tetragonal MnCrI5 (I-4) by r²SCAN+U => V/N 35.8 Å3/atom
trigonal NaBiO2 (P-3m1) by r2SCAN => V/N 18.1 Å3/atom [experimental value: NaBiO2 (C2/c): volume 15.60 Å³/atom (diffraction)]
PbCl4 (P-6m2) by PBE => V/N 37.1 Å3/atom [experimental value: PbCl4 (C2/c): volume 30.40 Å³/atom (150 K, diffraction)]
monoclinic Ca3Al2P4 (C2/c) by r2SCAN => V/N 22.3 Å3/atom
tetragonal Y2MgPt2 (P4/mbm) by PBE => V/N 22.3 Å3/atom
cubic Hf4Rh7Ga6 (Im-3m) by r2SCAN => V/N 15.8 Å3/atom
Lu2GeWO8 (I-4) by HSE06 => V/N 11.5 Å3/atom
La2Rh3IrSi4 (Ibam) by PBEsol => V/N 17.2 Å3/atom
monoclinic Mn(AsF6)F2 (C2/m) by r²SCAN+U => V/N 12.7 Å3/atom
cubic TiCl2 (Fd-3m) by r²SCAN+U+rVV10 => V/N 23.1 Å3/atom
orthorhombic LiAlH4 (Pnc2) by r2SCAN => V/N 8.4 Å3/atom [experimental value: LiAlH4 (P21/c): volume 11.47 Å³/atom (diffraction)]
hexagonal Rb2LiWBr6 (P-6m2) by r2SCAN => V/N 31.3 Å3/atom
scheelite-type PbWO4 (I41/a) by HSE06 => V/N 15.3 Å3/atom [experimental value: volume 14.89 Å³/atom (diffraction)]
trigonal Sr6Au2N3Cl (P-3m1) by r2SCAN => V/N 23.8 Å3/atom
tetragonal CrMn3N (P4/mmm) by PBE => V/N 10.7 Å3/atom
orthorhombic Na2CuGaP2 (Ibam) by r²SCAN+rVV10 => V/N 17.9 Å3/atom
tetragonal Ba3Nb2Mo2O13 (I4/mmm) by r2SCAN => V/N 13.9 Å3/atom
orthorhombic LiAl5P4Te2 (Pmc2_1) by r2SCAN => V/N 23.2 Å3/atom
tetragonal KIrSn4 (I4/mcm) by r2SCAN => V/N 29.2 Å3/atom
Cs2Tl5SbF10 (P1) by r²SCAN+rVV10 => V/N 21.8 Å3/atom
orthorhombic AlTeBr (Pnma) by r²SCAN+D4 => V/N 32.9 Å3/atom
orthorhombic Tl2Mn3Se4 (Ibam) by r2SCAN => V/N 26.9 Å3/atom
NaNi2AlO6 (C2/m) by PBEsol => V/N 11.4 Å3/atom
orthorhombic NbGa2 (Cmmm) by r2SCAN => V/N 16.1 Å3/atom
monoclinic CsHgSeF (C2/m) by HSE06 => V/N 36.6 Å3/atom
NaAu3Se2 (P-3m1) by r2SCAN => V/N 26.8 Å3/atom
YNiAlSi (Cmc21) by r2SCAN => V/N 16.8 Å3/atom
orthorhombic BaMn2O4 (Pbcm) by r²SCAN+U+rVV10 => V/N 13.1 Å3/atom
tetragonal Li2ZnI4 (I-4) by r²SCANh => V/N 35.2 Å3/atom [experimental value: Li2ZnI4 (Pnma): volume 31.79 Å³/atom (diffraction)]
monoclinic K2BaFeS4 (C2) by r2SCAN => V/N 28.1 Å3/atom
hexagonal CaAgBi (P6_3/mmc) by r²SCAN+rVV10 => V/N 26.7 Å3/atom
monoclinic BiSbTeS2 (P2_1/c) by r²SCAN+D4 => V/N 28.8 Å3/atom